{"compound": "TaNbC2", "space_group": "P-6m2", "system": "under +1.5% of biaxial strain in the (0001) plane", "method": "WC", "DOS near EF (about ±0.4 eV) [states/eV per atom]": 0.773}
{"compound": "hexagonal MoTiTe4", "space_group": "P-6m2", "method": "LDA", "DOS near EF (about ±0.4 eV) [states/eV per atom]": 0.429}
{"compound": "W2C", "space_group": "P-31m", "method": "WC", "DOS near EF (about ±0.4 eV) [states/eV per atom]": 0.564}
{"compound": "monoclinic BaN2", "space_group": "C2/c", "system": "Zr dopant on a Ba site, 25% Zr doping", "method": "WC", "DOS near EF (about ±0.4 eV) [states/eV per atom]": 0.476}
{"compound": "rock-salt HfN", "space_group": "Fm-3m", "system": "Zr dopant on a Hf site, 12.5% Zr doping", "method": "r²SCAN", "DOS near EF (about ±0.4 eV) [states/eV per atom]": 0.275}
{"compound": "InLiO", "space_group": "Cmmm", "system": "neutral O vacancy, under -0.8% of biaxial strain in the (110) plane (on the ordered crystal's own axes), 24-atom cell", "method": "LDA", "DOS near EF (about ±0.4 eV) [states/eV per atom]": 0.168}
{"compound": "alpha-SnO", "space_group": "P4/nmm", "system": "neutral Sn-site vacancy, +0.5% biaxial strain in the (001) plane, 32-atom supercell", "method": "optB86b-vdW", "DOS near EF (about ±0.4 eV) [states/eV per atom]": 0.128}
{"compound": "trigonal Nb2Ta2CN3", "space_group": "P3m1", "system": "neutral Ta-site vacancy (next to 6 N), supercell of 32 atoms", "method": "r²SCAN", "DOS near EF (about ±0.4 eV) [states/eV per atom]": 0.307}
{"compound": "AgW3", "space_group": "Fm-3m", "method": "GGA-PBEsol", "DOS near EF (about ±0.4 eV) [states/eV per atom]": 0.992, "highest Gamma-point phonon wavenumber of the calculated cell [cm^-1]": 167.5}
{"compound": "trigonal AlTaHfC", "space_group": "P-3m1", "system": "neutral C-site vacancy (next to 6 Hf), supercell of 32 atoms", "method": "GGA-PBE", "DOS near EF (about ±0.4 eV) [states/eV per atom]": 0.403}
{"compound": "orthorhombic CoMnSi", "observed": "ordered moment 2.2 μB (for Mn, roughly, in the non-collinear state)", "method": "LDA", "DOS near EF (about ±0.4 eV) [states/eV per atom]": 0.769, "degree of spin polarisation around EF [%]": -18.91, "maximum spin magnetic moment on a single atom [μ_B]": 2.812}
{"compound": "hexagonal NbMoS2Se2", "space_group": "P-6m2", "method": "GFN1-xTB (tight binding)", "DOS near EF (about ±0.4 eV) [states/eV per atom]": 0.534}
{"compound": "trigonal Al6CuPt2", "space_group": "P-3m1", "system": "Ge dopant on an Al site (next to 6 Al and 4 Pt), 16.7% Ge doping", "method": "GGA-PBEsol", "DOS near EF (about ±0.4 eV) [states/eV per atom]": 0.322}
{"compound": "tetragonal Ni6CoMn", "space_group": "P4/mmm", "system": "neutral Ni-site vacancy (next to 4 Co and 8 Ni), supercell of 32 atoms", "method": "GGA-PBEsol", "DOS near EF (about ±0.4 eV) [states/eV per atom]": 1.206, "degree of spin polarisation around EF [%]": -43.17, "net μ_spin per cell [μ_B]": 34.66, "maximum spin magnetic moment on a single atom [μ_B]": 3.255}
{"compound": "PdNi", "space_group": "R-3m", "system": "In substituting for Pd, 25% In", "method": "LDA", "DOS near EF (about ±0.4 eV) [states/eV per atom]": 1.276, "degree of spin polarisation around EF [%]": -35.25, "maximum spin magnetic moment on a single atom [μ_B]": 0.445}
{"compound": "La2C2IBr", "system": "sheet", "method": "LDA", "DOS near EF (about ±0.4 eV) [states/eV per atom]": 0.245}
{"compound": "rock-salt InN", "space_group": "Fm-3m", "system": "Si dopant on a N site, 25% Si doping", "method": "PBE+D3", "remark": "doubtful", "DOS near EF (about ±0.4 eV) [states/eV per atom]": 0.467}
{"compound": "L21-AlTiNi2", "system": "neutral Al antisite on the Ni site, supercell of 32 atoms", "method": "PW91", "DOS near EF (about ±0.4 eV) [states/eV per atom]": 0.718}
{"compound": "TaSnSe4", "space_group": "C2/m", "method": "GGA-PBE", "DOS near EF (about ±0.4 eV) [states/eV per atom]": 0.321}
{"compound": "filled skutterudite Ru4EuP12", "system": "neutral Ru antisite on the P site, supercell of 34 atoms", "method": "LDA", "remark": "doubtful", "DOS near EF (about ±0.4 eV) [states/eV per atom]": 0.480, "degree of spin polarisation around EF [%]": 46.69}
{"compound": "trigonal ordered Ge0.5Si2Sn0.5C2", "space_group": "P3m1", "system": "N dopant on a C site (site 1 of 4), 1 out of 12", "method": "r²SCAN", "DOS near EF (about ±0.4 eV) [states/eV per atom]": 0.172}
{"compound": "cubic NiBe4Si", "space_group": "F-43m", "method": "MS2", "remark": "doubtful", "DOS near EF (about ±0.4 eV) [states/eV per atom]": 0.244}
{"compound": "cubic Au", "space_group": "Fm-3m", "system": "Mn on a lattice site, 1 out of 27", "method": "GGA-PBEsol", "remark": "doubtful", "DOS near EF (about ±0.4 eV) [states/eV per atom]": 0.312}
{"compound": "tetragonal Ga2Ag", "space_group": "P4/mmm", "method": "RPBE", "DOS near EF (about ±0.4 eV) [states/eV per atom]": 0.337}
{"compound": "HfZr5CN5", "space_group": "Cm", "method": "r²SCAN", "DOS near EF (about ±0.4 eV) [states/eV per atom]": 0.288, "energy relative to the composition-weighted average of Hf6CN5 and Zr6CN5 in their C2/m forms [meV atom⁻¹]": -3.847}
{"compound": "tetragonal Co3Rh3Ti2", "space_group": "P-4m2", "method": "GGA-PBE", "DOS near EF (about ±0.4 eV) [states/eV per atom]": 1.188, "degree of spin polarisation around EF [%]": -17.23, "maximum spin magnetic moment on a single atom [μ_B]": 0.702}
{"compound": "rhombohedral Sn4As3", "space_group": "R-3m", "system": "neutral As-site vacancy (site 1 of 2), supercell of 28 atoms", "method": "LDA", "DOS near EF (about ±0.4 eV) [states/eV per atom]": 0.334}
{"compound": "CrHf2CN2", "space_group": "P3m1", "system": "Pb substituting for Hf (next to 3 C and 3 N), 25% Pb", "method": "GGA-PBEsol", "DOS near EF (about ±0.4 eV) [states/eV per atom]": 0.295, "degree of spin polarisation around EF [%]": 23.28, "net μ_spin per cell [μ_B]": 4.54, "maximum spin magnetic moment on a single atom [μ_B]": 1.894}
{"compound": "monoclinic Nb2Ti4C3N3", "space_group": "Pm", "method": "GGA-PBEsol", "DOS near EF (about ±0.4 eV) [states/eV per atom]": 0.333}
{"compound": "trigonal PtTiSe4", "space_group": "P-3m1", "method": "optB88-vdW", "DOS near EF (about ±0.4 eV) [states/eV per atom]": 0.312}
{"compound": "monoclinic Ni3IrTi4Si4", "space_group": "Pm", "system": "neutral Ti-site vacancy (next to 2 Ir, 4 Ni and 5 Si), supercell of 24 atoms", "method": "LDA", "DOS near EF (about ±0.4 eV) [states/eV per atom]": 0.710}
{"compound": "rhombohedral Nb2CO", "space_group": "R-3m", "method": "GGA-PBE", "DOS near EF (about ±0.4 eV) [states/eV per atom]": 0.334}